Calculated properties

Crystal & Symmetry & System & Functional & Remark & Calculated smallest direct gap [eV] & experiment \\
\hline
AlGaCu2O4 & P-3m1, trigonal & - & B3LYP & - & 4.417 & - \\
WMoSeTe3 & P3m1 & +1.5% shear strain between [11-20] and [1-100] & rev-vdW-DF2 & - & 1.016 & - \\
HfSc2SiO7 & Cm, monoclinic & with the lattice vectors of Sc2GeSiO7 & DFT (PBEsol) & - & 4.864 & - \\
SnCdO2 & P4mm, tetragonal & at 3 GPa & LDA (VWN) & - & 0.941 & - \\
Re2AuAgO8 & I-4, tetragonal & - & PW91 & - & 1.190 & - \\
Rb2Ge2Br3I3 & Cm, monoclinic & with the lattice vectors of Cs2Ge2Br3I3 & DFT (PBEsol) & - & 0.485 & - \\
YScO3 & R3c & - & hybrid DFT (HSE06) & - & 6.258 & - \\
SiP2O7 & P6_3/m, hexagonal & (0001) biaxial strain, ε = +1.5% & HSE06@PBE & - & 8.000 & - \\
Zr2BaSrO6 & P4/mmm, tetragonal & +1.5% [100] uniaxial strain, lateral dimensions fixed & DFT (PBEsol) & - & 3.417 & - \\
AlCuCl4 & P2/m, monoclinic & - & DFT (LDA) & - & 1.775 & AlCuCl4 (P-42c): optical gap = 4.3 eV (powder, diffuse reflectance edge) \\
Nb2MgS6 & P4_2/mnm, tetragonal & - & RPBE & doubtful: the gap is so narrow that the bands may be crossed or inverted & 0.116 & - \\
KNa2AgO2 & I4mm & - & HSE06@PBE & - & 3.789 & - \\
GaAlInN3 & P3m1 & - & PBE0@PBE & - & 3.859 & - \\
SiC & Imm2, orthorhombic & - & RPBE & - & 1.699 & SiC (cubic, F-43m): smallest direct gap = 6.0 eV (300 K) \\
Zn3TeO6 & R3 & - & HSE06@PBE & - & 3.097 & - \\
Mg2HgSeTe2 & I-4m2 & - & HSE03 & - & 1.410 & - \\